r2SCAN meta-GGA gives Ca₃Hg (space group Cmcm, no. 63) a density of 3.765 g/cm³, a mean distance to the nearest neighbour of 3.168 Å, a lattice constant a of 4.120 Å, a lattice constant b of 13.47 Å, a lattice constant c of 10.20 Å and a mean distance from the Hg site to its 8 nearest neighbours of 3.248 Å.
r2SCAN meta-GGA predicts that Cd₂CuHgTe₄ (space group Pmm2, no. 25) has a density of 6.426 g/cm³, a mean distance to the nearest neighbour of 2.697 Å, a lattice constant a of 4.484 Å, a lattice constant b of 9.034 Å, a lattice constant c of 6.375 Å and a mean distance from the Cu site to its 4 nearest neighbours of 2.580 Å.
PET-OMAD-S (machine-learned potential) predicts that ordered In₀.₁Ga₀.₁Al₀.₈As₀.₄P₀.₆ (space group Pm, no. 6) (+0.75% biaxial strain in the (001) plane) has an energy relative to the unstrained cell of 1.242 meV/atom and a mean in-plane stress, positive in tension of 1.183 GPa.
HSE06 hybrid DFT predicts that wurtzite BeO (-2.4% uniaxial strain along [1-100]) has a calculated band gap of 9.7 eV. Measurements on unstrained BeO (P63mc) find a band gap of 10.6 eV.
SevenNet-l3i5 (machine-learned potential) gives LaRuPtSi2 (space group P4/nmm) a shear modulus (Hill average) of 43.87 GPa, a Young's modulus (Hill average) of 119.6 GPa, an elastic constant C11 of 212.2 GPa, an elastic constant C12 of 122.8 GPa, an elastic constant C13 of 112.3 GPa and an elastic constant C33 of 192.7 GPa.
r2SCAN meta-GGA predicts that PuCo₂Si₂ (space group Fmmm, no. 69) (+0.75% uniaxial strain along [100]) has a net moment of 0.0 μB per atom.
CAM-B3LYP predicts that Sr₂BiI (space group R3̄m, no. 166) has a calculated smallest direct gap of 4.108 eV.
rev-vdW-DF2 predicts that La₂Te₂S (space group R3̄m, no. 166) (+3% biaxial strain in the (0001) plane, other dimensions held) has a calculated band gap of 1.1 eV.
HSE06 hybrid DFT gives Ta₂Au (space group C2/m, no. 12) a calculated band gap of 0.0 eV.
MACE-MPA-0 (machine-learned potential) predicts that Ir₂NiCuAl₂ (space group P4mm, no. 99) (-2.4% uniaxial strain along [110]) has an energy relative to the unstrained cell of 5.753 meV/atom and a uniaxial stress, positive in tension of -5.829 GPa.
MACE-MPA-0+D3(BJ) (machine-learned potential) gives Sn4TeS7 (space group P3m1) a lowest optical phonon at the zone centre (negative if imaginary) of 67.17 cm⁻¹.
HISS predicts that Cu3Se2 (space group R32) (at 8 GPa) has a volume of 16 Å³ per atom. Experimentally, Cu3Se2 (P-421m) at ambient pressure has a volume of 17.54 Å³/atom (diffraction).